Calculated properties

When RbNbS3 (space group Amm2, #38) is calculated with PBEsol, the compression modulus is 41 GPa. We ran EAM (force field) on Fe3Pd (space group P-3m1, #164) and found that its compression modulus is 125 GPa. We ran PET-MAD-S 1.6 (machine-learned potential) on PbSiGe2 (space group P3m1) and found that its compression modulus is 56 GPa. When SnSi5 (space group I-4m2) is calculated with GFN1-xTB (tight binding), the compression modulus is 81 GPa. We ran PET-OMat-S (machine-learned potential) on In5Ga2P4As3 (space group R3m, #160) and found that its compression modulus is 56 GPa. When InGaAsBi (space group Pmm2, #25) is calculated with LDA, the compression modulus is 52 GPa. We ran PBEsol on Al3NPAs (space group P3m1, #156) and found that its compression modulus is 94 GPa. When ordered Sc0.6In0.4N (space group I4/mmm, #139) is calculated with PET-MAD-S 1.6 (machine-learned potential), the compression modulus is 193 GPa. When WC-type niobium(III) nitride is calculated with PBEsol, the compression modulus is 339 GPa. Experiment gives NbN (hexagonal epsilon, P63/mmc) a bulk modulus of 373 GPa (ceramic, 300 K, ultrasonic measurements). When TaW (space group Cmmm, #65) is calculated with PBE, the compression modulus is 247 GPa. When ZrSiSe (space group P4/nmm) is calculated with MACE-MPA-0+D3(BJ) (machine-learned potential), the compression modulus is 130 GPa. As measured, it has a bulk modulus of 80 GPa (tetragonal P4/nmm, 298 K, Birch-Murnaghan fit, B0' = 16, high-pressure synchrotron XRD). When BaCaTi2O6 (space group Fm-3m, #225) (in the BaSrTi2O6 lattice) is calculated with r2SCAN, the compression modulus is 173 GPa. When Ga2Al2SiO8 (space group C2/m, #12) is calculated with MACE-MPA-0 (machine-learned potential), the compression modulus is 172 GPa. When metallic silver (Ag) (space group Fm-3m, #225) is calculated with rVV10, the compression modulus is 93 GPa. Experiment gives Ag (Fm-3m) a bulk modulus of 101 GPa. We ran PBE on GeSi7 (space group I-42m) (on the lattice of SnSi7) and found that its compression modulus is 65 GPa. When Hf4PtZn (space group C2/m, #12) is calculated with SevenNet-l3i5 (machine-learned potential), the compression modulus is 132 GPa.